Calculated properties

With DFT-r2SCAN, we obtain for Li₁₈Si₇Ge in P3m1 a DOS near EF (about ±0.4 eV) of 0.194 states/eV per atom.
In experiments on LiRhAl2 (Fm-3m), a = 5.977 Å (diffraction). Calculations on LiRhAl₂ in Fm3̄m with DFT-r2SCAN yield a lattice parameter along the a axis of 5.991 angstrom.
Calculations on ThBi₂(100) in P4/nmm (4.5 Å thick) with PET-OMat-S (machine-learned potential) yield a surface energy γ of 0.6 J/m^2.
Calculations on GeSiO₄(100) in Cmmm (12.3 Å thick) with HSE03 yield a theoretical Eg of 4.0 eV.
With DFT-PBE, we obtain for NbMoN₂ in P6₃/mmc (remark: without LO-TO splitting) a maximum zone-center phonon frequency (no LO-TO splitting) of 600 cm^-1.
Measurements on Li2TiSiO5 (P4/nmm) find a = 6.438, c = 4.4 Å (X-ray powder diffraction). Calculations on natisite-type Li₂TiSiO₅ with DFT-PBEsol yield a lattice parameter along the a axis of 6.434 angstrom, a c-axis lattice parameter of 4.388 angstrom, a density ρ of 3.105 g/cm3, a mean nearest-neighbour distance of 1.745 angstrom and an average Ti nearest-neighbor distance of 1.713 angstrom.
Calculations on PtCo₂Si₆(001) in Immm (11.5 Å thick) with vdW-DF-cx yield a DOS near EF (about ±0.2 eV) of 0.458 states/eV per atom.
Calculations on an ultrathin sheet of NbWSe₄ in Cm (2L) with rev-vdW-DF2 yield a WF of 5.6 eV.
With DFT-PBEsol, we obtain for a neutral missing silicon atom (site 1 of 2) in HfZrSi₂O₈ in I4̄m2 (36-atom host supercell) a theoretical largest energy gap near the Fermi level of 3.755 eV and a theoretical HOMO-LUMO gap of 0.000 eV.
Calculations on the (100) surface of InAl2SbAs2 in Imm2 (4.2 Å film) with DFT-r2SCAN yield a mean nearest-neighbour distance of 2.462 angstrom, a film thickness (nucleus to nucleus) of 3.199 angstrom and a minimum atomic pair distance r_min of 2.378 angstrom.
Experimentally, NbNi3 (Pmmn) has a volume of 12.32 Å³/atom (diffraction). Calculations on NbNi₃ in Pmmn with PET-OMat-S (machine-learned potential) yield a cell volume per atom of 12 Å3/atom.
Calculations on the (100) surface of GeSc2Se2Te2 in Imm2 (8.5 Å film) with optB88-vdW yield a CBM depth below vacuum of 4.3 eV.
Calculations on Cd₂Mg₆Hg₂S₈TeSe in Pm with MACE-MPA-0 (machine-learned potential) yield a cell volume per atom of 26 Å3/atom.
With DFT-PBEsol, we obtain for Pb2SnCd2S5 in R3m a cell volume per atom of 23 Å3/atom.
With DFT-PBE, we obtain for InAlP₂(100) in Pmn2₁ (8.0 Å thick) a CBM depth below vacuum of 3.7 eV.
With WC, we obtain for ScInN₂(110) in P4/mmm (11.4 Å thick) (remark: doubtful: it includes the strain energy of another functional's geometry) a surface energy γ of 1.0 J/m^2.
With DFT-HSE06, we obtain for Pb substituting for Sr in BaSr2P2O8 in R-3m (1 in 4) a theoretical largest energy gap near the Fermi level of 5.556 eV and a theoretical HOMO-LUMO gap of 5.556 eV.
Calculations on MoAg in P21/m with DFT-PBEsol yield a DOS near EF (about ±0.2 eV) of 0.527 states/eV per atom.
With DFT-PBE, we obtain for Ta2VC3 in P-3m1 (remark: without LO-TO splitting) a maximum zone-center phonon frequency (no LO-TO splitting) of 664 cm^-1.
In experiments on MoSe2 (P63/mmc), the smallest direct gap is 1.47 eV (single crystal, optical absorption). With rVV10, we obtain for 3R-MoSe₂ a theoretical minimum direct band gap of 1.550 eV.
Calculations on Zn substituting for Ni in PtNiCu6 in P4/mmm (1 in 4) with DFT-PBE yield a DOS near EF (about ±0.4 eV) of 0.417 states/eV per atom.
Calculations on hexagonal Pt₂Si with DFT-r2SCAN yield a DOS near EF (about ±0.4 eV) of 0.207 states/eV per atom.
With DFT-PBE, we obtain for PbRuO₄(100) in P4̄2₁m (9.5 Å thick) a WF of 5.3 eV.
With DFT-PBE, we obtain for Pd₂Ga in Pnma a DOS near EF (about ±0.4 eV) of 0.387 states/eV per atom.